formula	symmetry	system	method	remark	result	experimental value
Sr2CuO2I2	-	sheet, +1% biaxial strain in its plane	PBE+D3(BJ)	-	computed E_gap 0.00 eV	-
high tridymite (silicon dioxide)	-	under an applied pressure of 6 GPa	HSE06@PBE	-	computed E_gap 7.28 eV	SiO2 (amorphous, fused silica) at ambient pressure: band gap = 9.0 eV (298 K)
CuI (copper iodide)	P3m1, No. 156	-2% biaxial strain parallel to (0001)	PBE+D3	-	computed direct band gap 1.726 eV	unstrained CuI (sphalerite, F-43m): band gap = 2.95 eV (298 K, direct)
Ti3VSi8	Amm2	-0.8% biaxial strain in the (001) plane	PET-OMat-S (machine-learned potential)	-	strain-induced change in total energy 1.799 meV per atom; avg. in-plane stress (+ = tension) -2.633 GPa	-
WMo3	Pmma	-	DFT-PBEsol	-	average volume per atom 15.4 Å³ per atom	-
GeBr₄ (germanium(IV) bromide)	P4̄3m, No. 215	+3% biaxial strain parallel to (001)	SevenNet-0+D3(BJ) (machine-learned potential)	-	average volume per atom 38.2 Å³ per atom	unstrained GeBr4 (P21/c): volume = 34.68 Å³/atom (93 K, diffraction)
ordered KAl₁.₅Ga₁.₅	R3m, No. 160	at the lattice parameters of K₂In₃Ga₃	DFT-PBEsol	-	average nearest-neighbor distance 2.855 Å; average Al-site bond length (14 nearest neighbors) 3.415 Å	-
BiNiO₃ (bismuth nickelate)	R3c, No. 161	collinear AFM, moments changing sign from one (0001) plane to the next	DFT (LDA)	doubtful	largest single-site spin moment (m_max) 0.000 Bohr magnetons	BiNiO3 (P-1): ordered moment = 1.76 μB (for Ni, 5 K, neutron powder diffraction)
hexagonal erbium disilicide	-	-1% biaxial strain parallel to (0001)	DFT-r2SCAN	-	largest single-site spin moment (m_max) 2.721 Bohr magnetons	-
WGe₂SiO₈	Immm, No. 71	+1.2% biaxial strain parallel to (001)	DFT-PBE	-	average volume per atom 10.1 Å³ per atom	-
InBi (indium bismuthide)	P4/nmm, No. 129	+2.4% [001] uniaxial strain	PBE+D3(BJ)	-	average volume per atom 30.0 Å³ per atom	unstrained InBi (P4/nmm): volume = 29.88 Å³/atom (diffraction)
LiFeN	P63mc	+0.75% uniaxial strain along [0001]	MACE-MPA-0 (machine-learned potential)	doubtful: it relaxed to a cell whose proportions differ from the given one's by over 8%	average volume per atom 10.5 Å³ per atom	-